DFT results

tetragonal PbTiO3 in P4mm by r²SCANh → E_form -2.55 eV per atom; vs observed: formation enthalpy = -2.3738 eV/atom (tetragonal, 298 K)
cubic Be4N4Si(2 1 0) in P-43m, no. 215 by r2SCAN → surface energy 2.06 J m⁻²
Ba3CdZnSc2As2O5 in I-4m2 by r2SCAN → net magnetization 0.00 Bohr magnetons per atom
tetragonal Mn3TiVZr(0 0 1) in P4mm, no. 99 by r2SCAN → surface energy 1.62 J m⁻²
Fe9V3O16 in P1 by r²SCAN+U → atomic volume 10.8 Å³/atom
trigonal CoSb2Te5 in P-3m1, no. 164 by r²SCAN+rVV10 → atomic volume 28.3 Å³/atom
T2-Al2C2Mg in P-3m1, no. 164 by r²SCAN+rVV10 → calculated density 2.99 g cm⁻³, energy of cohesion 5.14 eV per atom
AlPO4 in Fmmm by r2SCAN → calculated density 1.84 g cm⁻³, decomposition energy ΔE_d (compound minus competing phases) 323 meV per atom, energy of cohesion 5.59 eV per atom; vs observed: AlPO4 (berlinite, P3121): density = 2.62 g/cm³ (calculated from X-ray cell)
Na5LiB6O12 in P1 by r2SCAN → G 95 GPa, elastic modulus 238 GPa
Cu4Si3 in R-3m by r2SCAN → atomic volume 14.4 Å³/atom
tetragonal Ag3GaO5Sn in I4mm, no. 107 by r²SCAN+rVV10 → calculated density 7.26 g cm⁻³, decomposition energy ΔE_d (compound minus competing phases) 300 meV per atom, energy of cohesion 3.95 eV per atom, electronic DOS g(E_F) 0.08 per eV per atom
Fe3Co3Pt2 in R-3m by r2SCAN → largest atom-resolved magnetic moment 3.11 μB, magnetisation μ_0M 1.78 T, modulus of the electron spin polarization P(E_F) 56 %, E(lowest non-FM order) − E(FM) 156 meV per magnetic atom
rhombohedral Hg6S6Ti2V in R-3, no. 148, double counting: fixed, bands: r2scan, kelvin: 600 by r²SCAN+DMFT at 600 K with a fixed double counting, paramagnetic → gap in the paramagnetic DMFT spectral function 0.0 eV
hexagonal HfV2Zn4 in P-6m2, no. 187 by r2SCAN → net magnetization 0.00 Bohr magnetons per atom
PrCoCH in P42/mmc by r2SCAN (remark: 4f moments left out) → largest atom-resolved magnetic moment 0.96 μB, magnetisation μ_0M 0.00 T, modulus of the electron spin polarization P(E_F) 0.00 %, E(lowest non-FM order) − E(FM) -31 meV per magnetic atom
orthorhombic Al3Er2N5 in Cmc2_1, no. 36 by r2SCAN → E_form -1.70 eV per atom
monoclinic AlInO3 in P2_1/c, no. 14 by r²SCAN+rVV10 → calculated density 6.01 g cm⁻³, energy of cohesion 5.52 eV per atom
tetragonal FeNi3 in I4/mmm, no. 139 by r2SCAN → largest atom-resolved magnetic moment 3.12 μB, magnetisation μ_0M 1.37 T, modulus of the electron spin polarization P(E_F) 72 %, E(lowest non-FM order) − E(FM) 81 meV per magnetic atom; vs observed: FeNi3 (Pm-3m): ordered moment = 2.75 μB (for Fe, neutron diffraction); FeNi3 (Pm-3m): saturation magnetisation = 1.265 T (300 K)
NbMoSn2 in Pmma by r2SCAN → atomic volume 24.9 Å³/atom
tetragonal Ba2Se3Zn in P4/nmm, no. 129, spin-paired calculation by r2SCAN → calculated density 5.16 g cm⁻³, energy of cohesion 3.98 eV per atom, electronic DOS g(E_F) 0.083 per eV per atom
marcasite-type OsP2 by HSE06 → computed smallest valence-to-conduction band separation at the same k-point 1.86 eV, computed band gap including spin-orbit coupling 1.36 eV; vs observed: optical gap = 1.2 eV (at 300 K, by optical reflectance, on a polycrystal)
SrZn2AsP in P3m1 by r2SCAN → calculated density 5.03 g cm⁻³, decomposition energy ΔE_d (compound minus competing phases) 5 meV per atom, energy of cohesion 3.02 eV per atom
orthorhombic Rh2Se3 in Pbcn, no. 60 by r²SCAN+rVV10 → E_form -0.52 eV per atom
tetragonal Ru2Ti3W5 in P4/mmm, no. 123 by r2SCAN → net magnetization 0.00 Bohr magnetons per atom
cubic Cu3Lu5O12 in I2_13, no. 199 by r²SCAN+U → E_form -2.54 eV per atom
hexagonal AsBGe4Mn6Nb6 in P-62m, no. 189 by r2SCAN → calculated density 7.89 g cm⁻³, decomposition energy ΔE_d (compound minus competing phases) 19 meV per atom, energy of cohesion 5.05 eV per atom, electronic DOS g(E_F) 0.54 per eV per atom
monoclinic CuN3Zr2 in P2/c, no. 13 by r2SCAN → atomic volume 13.0 Å³/atom
monoclinic O4OsY in P2_1, no. 4 by r2SCAN → E_FM − E_min (minimum over collinear and non-collinear orders) 174 meV per magnetic atom
triclinic BaCuF7La in P1, no. 1 by r2SCAN → computed energy band gap 1.46 eV
Mo2Al3 in P-3m1, no spin by r2SCAN → atomic volume 17.8 Å³/atom
tetragonal Al2Ge2Mn3Mo in P-4m2, no. 115 by r2SCAN → G 63 GPa, elastic modulus 161 GPa
cubic Co3Nb5 in Im-3m, no. 229 by r2SCAN → calculated density 8.62 g cm⁻³, decomposition energy ΔE_d (compound minus competing phases) 44 meV per atom, energy of cohesion 5.85 eV per atom, electronic DOS g(E_F) 0.60 per eV per atom